Computed values

Q: What does DD-PBE0+SOC give for hexagonal In$_{3}$AsO$_{4}$ in P6$_{3}$, No. 173?
A: The calculated lowest direct band-gap energy E$_{dir}$ is 1.810 eV.

Q: What does mTASK give for Ga3Al4P7 in I-4m2 (on the lattice of Ga3Al4As7)?
A: The calculated lowest direct band-gap energy E$_{dir}$ is 2.851 eV.

Task: estimate the HSE06 result for In2GaAsPSb in Cm (+2.25% shear strain between [100] and [010]).
Answer: calculated lowest direct band-gap energy E$_{dir}$ 0.452 eV, strain energy 1.143 meV atom⁻¹ and tangential stress 0.591 GPa

Task: estimate the HSE06 result for cubic Mg$_{3}$ZnO$_{4}$ in Pm$\bar{3}$m, No. 221.
Answer: calculated lowest direct band-gap energy E$_{dir}$ 5.262 eV

Task: estimate the r²SCAN result for orthorhombic InAl$_{3}$Sb$_{4}$ in Pmm2, No. 25 (uniaxial ε_[100] = +1.6%, ε$_{⊥}$ = 0).
Answer: calculated lowest direct band-gap energy E$_{dir}$ 1.306 eV

Task: estimate the HSE06 result for tetragonal Mg$_{2}$Cd$_{3}$Te$_{5}$ in I$\bar{4}$m2, No. 119 (+2.4% uniaxial strain parallel to [100]).
Answer: calculated lowest direct band-gap energy E$_{dir}$ 2.051 eV
In experiments on Cd0.6Mg0.4Te (alloy, F-43m), the band gap is 2.35 eV (film, 5 K).

Q: What does DSH give for monoclinic Na$_{6}$Ga$_{2}$As$_{3}$P in Cm, No. 8 (in the unit cell of Na$_{6}$Al$_{2}$As$_{3}$P)?
A: The calculated lowest direct band-gap energy E$_{dir}$ is 1.822 eV.

Q: What does DD-RSH-CAM give for orthorhombic SrMgSe$_{4}$ in I222, No. 23?
A: The calculated lowest direct band-gap energy E$_{dir}$ is 2.917 eV.

Q: What does HISS give for monoclinic Na$_{2}$MoO$_{2}$Se$_{2}$ in C2/c, No. 15 (remark: doubtful: it relaxed to a cell whose proportions differ from the given one's by over 8%)?
A: The calculated lowest direct band-gap energy E$_{dir}$ is 2.806 eV and the hole conductivity effective mass (directional harmonic mean) is 1.355 mₑ.

Task: estimate the HLE17 result for orthorhombic PbSn$_{2}$Te$_{3}$ in Immm, No. 71.
Answer: calculated lowest direct band-gap energy E$_{dir}$ 0.836 eV

Q: What does PBEsol give for rutile magnesium fluoride in P4$_{2}$/mnm, No. 136 (+1.5% shear deformation between [001] and [110])?
A: The calculated lowest direct band-gap energy E$_{dir}$ is 6.913 eV.
In the lab, unstrained MgF2 (P42/mnm) shows a band gap of 12.2 eV.

Task: estimate the GW (G0W0@HSE06) result for cubic aluminum arsenate in F$\bar{4}$3m, No. 216.
Answer: calculated lowest direct band-gap energy E$_{dir}$ 8.688 eV

Task: estimate the PBE0-1/3 result for trigonal NaHf$_{2}$N$_{3}$ in P$\bar{3}$m1, No. 164.
Answer: calculated lowest direct band-gap energy E$_{dir}$ 5.151 eV

Task: estimate the LDA+U result for monoclinic CuAgB$_{2}$S$_{2}$Se$_{2}$ in C2, No. 5 (under biaxial strain of +1.6% in the (010) plane).
Answer: calculated lowest direct band-gap energy E$_{dir}$ 1.942 eV

Task: estimate the r2SCAN+SOC result for rhombohedral SrLaSbS in R3m, No. 160.
Answer: calculated lowest direct band-gap energy E$_{dir}$ 0.887 eV

Task: estimate the HSE06 result for orthorhombic Li$_{4}$AuNI$_{2}$ in Immm, No. 71.
Answer: calculated lowest direct band-gap energy E$_{dir}$ 2.099 eV